Within rigid-ion Morse (force field), scheelite ZrGeO₄ (+0.75% uniaxial strain along [001]) is found to have a volume of 10.6 Å³/atom. When unstrained ZrGeO4 (I41/a) is measured, the volume is 10.41 Å³/atom (diffraction).
Within r2SCAN meta-GGA, Hf5CuSn3 in P63/mcm (at 8 GPa) is found to have a volume of 19.3 Å³/atom.
MgAl2S4 in Fd-3m (+1% biaxial strain in the (001) plane) was studied in DFT (PBEsol), where its volume equals 18.9 Å³/atom. Experiment gives unstrained MgAl2S4 (Pnma) a volume of 19.10 Å³/atom (diffraction).
Within DFT (PBEsol), GaAl₂B₂N₅ in R3m, rhombohedral (R3m order with 12% unlike pairs) is found to have a volume of 8.8 Å³/atom.
Within DFT (PBE), NaCuH₂S₂ in Pccm, orthorhombic is found to have a volume of 17.1 Å³/atom.
PtNi₃Cu₂Al₄ in P3m1, trigonal (+0.5% biaxial strain in the (10-10) plane) was studied in EAM (force field), where its volume equals 14.9 Å³/atom.
Within DFT (PBE), SnGeSeTe in P4mm, tetragonal is found to have a volume of 29.4 Å³/atom.
RuRh₃Co₂ in C2/m, monoclinic (+2.4% biaxial strain in the (001) plane) was studied in DFT (PBEsol), where its volume equals 13.0 Å³/atom.
Ga₃Al₃NAs₅ in Pm, monoclinic (+1.2% uniaxial strain along [001]) was studied in DFT (PBEsol), where its volume equals 20.4 Å³/atom.
Within TPSS, MgPtAgGa in F-43m (at 4 GPa) is found to have a volume of 15.7 Å³/atom.
Ge₄SSe₂Te in Pm, monoclinic (+0.75% biaxial strain in the (001) plane) was studied in rVV10, where its volume equals 26.1 Å³/atom.
GeSi4 in R3m was studied in r2SCAN meta-GGA, where its volume equals 20.6 Å³/atom.